DFT results

Task: estimate the PBE+D3(BJ) result for NbW3Se8 (space group Pmm2).
Answer: electronic density of states near the Fermi level (within about 0.4 eV) 0.265 states/eV per atom

Task: estimate the LDA (VWN) result for HfW2Si6 (space group C2/m).
Answer: electronic density of states near the Fermi level (within about 0.2 eV) 0.223 states/eV per atom

Q: What does HSEsol give for Na2TiMoO6 (space group R3) (under biaxial strain of -1.5% in the (0001) plane)?
A: The calculated electronic band gap is 3.34 eV.

Q: What does PW91 give for half-Heusler LuPtSb (space group F-43m)?
A: The calculated electronic band gap is 0.00 eV.

Task: estimate the PET-OMat-S (machine-learned potential) result for Ru5Co3Al8 (space group Pmmm) ([010]–[001] shear strain: +1.12%).
Answer: energy difference ΔE with respect to the unstrained lattice 0.611 meV per atom and shear stress 1.349 GPa

Q: What does mBJ give for GaZnAlO4 (space group R3m) (on the lattice of ScZnAlO4)?
A: The calculated minimum direct band gap is 3.156 eV.

Q: What does PBE+D3(BJ) give for Li6CSe (space group P-6m2) (at 3 GPa)?
A: The electronic density of states near the Fermi level (within about 0.2 eV) is 0.099 states/eV per atom.

Task: estimate the PBEsol result for SrZn2Ge2 (space group I4/mmm) (uniaxially strained by +2% along [100]).
Answer: electronic density of states near the Fermi level (within about 0.2 eV) 0.226 states/eV per atom, energy difference ΔE with respect to the unstrained lattice 2.111 meV per atom and σ (uniaxial, tension positive) 1.663 GPa

Q: What does HSE06 give for TiGeSiO6 (space group P2) (-3% uniaxial strain along [010], other dimensions held)?
A: The calculated minimum direct band gap is 6.270 eV.

Measurements on unstrained SrSn2As2 (R-3m) find a volume of 27.27 Å³/atom (diffraction).
Q: What does revPBE+D3(BJ) give for SrSn2As2 (space group R-3m) (under biaxial strain of -1.6% in the (0001) plane)?
A: The volume per atom is 26.3 Å3/atom.

Task: estimate the SevenNet-l3i5 (machine-learned potential) result for ScGaO3 (space group R32).
Answer: GH 74.55 GPa, VRH Young's modulus 196.7 GPa, elastic constant C11 310.7 GPa, elastic constant C12 148.5 GPa, elastic constant C13 116.4 GPa and elastic constant C33 261.3 GPa

Task: estimate the MACE-MPA-0 (machine-learned potential) result for AgPt2AsO4 (space group Immm) (remark: doubtful: it relaxed to a cell whose proportions differ from the given one's by over 8%).
Answer: lowest zone-center optical phonon frequency (negative if imaginary) -220.1 1/cm

Q: What does GW (G0W0 from PBE) give for TaMnCoAl (space group F-43m) (remark: doubtful: the step to a band edge, which was taken from another method's bands, may not hold here)?
A: The calculated minimum direct band gap is 0.213 eV.

Task: estimate the PBEsol result for Mg2ZrSiO6 (space group Pmm2).
Answer: theoretical density 3.691 g/cm3, mean nearest-neighbor separation 1.849 angstrom, unit cell dimension a 3.662 angstrom, lattice parameter b 7.052 angstrom, lattice parameter c 4.599 angstrom and avg. NN distance at the Si site (5 neighbors) 1.762 angstrom

Task: estimate the PBEsol+D3(BJ) result for ordered Mg0.5Zn0.5Se (space group P63mc).
Answer: volume per atom 24.1 Å3/atom

Q: What does PBE give for ordered Sr0.5Ca0.5ZrO3 (space group P4/mmm)?
A: The volume per atom is 14.4 Å3/atom.

Q: What does PBEsol give for ordered Ta0.5Nb0.5C (space group P4/mmm) (under biaxial strain of +2% in the (110) plane)?
A: The volume per atom is 11.3 Å3/atom.

In experiments on VC (Fm-3m), the volume is 9.14 Å³/atom (diffraction).
Task: estimate the PBE result for WC-type vanadium carbide.
Answer: volume per atom 9.4 Å3/atom

Experiment gives SbNbO4 (Pna21) a band gap of 3.1 eV (powder, diffuse reflectance).
Task: estimate the HSE06 result for SbNbO4 (space group Cmmm).
Answer: calculated electronic band gap 1.15 eV

Task: estimate the PBEsol result for Ga2AlAs3 (space group P3m1) (-1.2% biaxial strain in the (0001) plane).
Answer: directionally averaged hole effective mass (harmonic mean) 0.141 m_e, energy difference ΔE with respect to the unstrained lattice 3.630 meV per atom and average in-plane normal stress (+ tensile, − compressive) -2.062 GPa

As measured, SnO2 (P42/mnm) has a band gap of 3.5 eV (approximate).
Q: What does r2SCAN give for SnO2 (tin dioxide) (space group P6222)?
A: The calculated minimum direct band gap is 2.415 eV.

Q: What does r2SCAN give for CrTiCO (space group Cm)?
A: The electronic density of states near the Fermi level (within about 0.4 eV) is 0.601 states/eV per atom.

Q: What does rigid-ion Morse (force field) give for ordered Mg0.5Zn0.5O (space group R-3m) (uniaxially strained by +1% along [11-20])?
A: The volume per atom is 9.3 Å3/atom.

Task: estimate the PET-OMat-S (machine-learned potential) result for SrAlSn (space group P-6m2).
Answer: compression modulus 42 GPa

Task: estimate the LDA (VWN) result for BiAsTe (space group P3m1) (at the lattice parameters of BiSbTe).
Answer: calculated electronic band gap 0.00 eV

Task: estimate the LDA result for GeSi2 (space group Imma) (under 1.5 GPa) (remark: doubtful).
Answer: average electron effective mass 0.33 m_e

Q: What does WC give for Sn6O (space group P-31c) (remark: doubtful: it includes the strain energy of another functional's geometry)?
A: The E_f is -0.21 eV/atom.

Q: What does HSE03 give for SnGeSi4 (space group P-1)?
A: The calculated electronic band gap is 0.84 eV.

Q: What does PBEsol give for Co3PdB2 (space group Fmm2) (-1.5% uniaxial strain along [001])?
A: The electronic density of states near the Fermi level (within about 0.2 eV) is 1.153 states/eV per atom, the spin polarization near EF is -56.23 %, the highest spin moment of any atom is 0.917 μ_B, the energy difference ΔE with respect to the unstrained lattice is 1.678 meV per atom and the σ (uniaxial, tension positive) is -4.055 GPa.

Task: estimate the PET-OMat-S (machine-learned potential) result for Co2Ni2GeSi (space group P-6m2).
Answer: volume per atom 11.3 Å3/atom

Q: What does PBE give for IrPtSi2 (space group Pmn21) ([010]–[100] shear strain: +3%)?
A: The electronic density of states near the Fermi level (within about 0.2 eV) is 0.129 states/eV per atom.

Task: estimate the PBE result for MnNbP2 (space group P-3m1).
Answer: E_f -0.75 eV/atom